Calculated properties

At the r2SCAN0 level, Sr2LuSbO6 (C2/m) shows a theoretical smallest direct gap of 6.819 eV.
According to DFT-r2SCAN, AgIn3As2Se2 (P-4m2) (remark: doubtful: the gap is so narrow that the bands may be crossed or inverted) has a theoretical smallest direct gap of 0.030 eV.
At the Hartree-Fock+SOC level, Ca2BiSbO6 (C2/m) shows an average volume per atom of 14.0 Å^3/atom.
At the MACE-MPA-0 (machine-learned potential) level, LuTi2Mn3 (P4/mmm) (remark: without LO-TO splitting) shows a top zone-centre optical mode of 206 cm-1.
According to DFT (LDA), GeSiC (P3m1) (under an applied pressure of 3 GPa) has an average volume per atom of 13.2 Å^3/atom.
At the GLLB-SC level, HfSnO4 (Cmmm) shows a theoretical smallest direct gap of 4.912 eV.
At the DD-PBE0 level, YCuOSe (P4/nmm) (at 7.5 GPa) shows a theoretical band gap of 2.66 eV. When YCuOSe (P4/nmm) at ambient pressure is measured, the optical gap is 2.58 eV (polycrystal, bulk).
At the BEEF-vdW level, 3C-AlN (+2.4% shear deformation between [001] and [110]) (remark: without LO-TO splitting) shows a top zone-centre optical mode of 649 cm-1. In the lab, AlN (F-43m) shows a highest zone-centre phonon of 646 cm⁻¹ (film, infrared spectroscopic ellipsometry).
According to DFT (LDA), MoPt2Ni (P4/mmm) (remark: doubtful) has an average volume per atom of 13.7 Å^3/atom.
According to PET-OMAD-S (machine-learned potential), half-Heusler TiPdSn has a G_H of 47.24 GPa, a Hill-averaged Young's modulus of 126.5 GPa, an elastic stiffness constant C11 of 182.1 GPa, an elastic stiffness constant C12 of 104.5 GPa, an elastic stiffness constant C44 of 53.90 GPa and a ν_VRH of 0.338.
According to HISS, TiAuAg2 (I4/mmm) (same cell size and shape as ScAuAg2) has a magnetic moment per atom of 0.46 μ_B/atom.
According to DFT-HSE06, BaSrGa (F-43m) has a lowest q = 0 optical phonon frequency ν_opt (minus sign if imaginary) of 93.43 cm-1.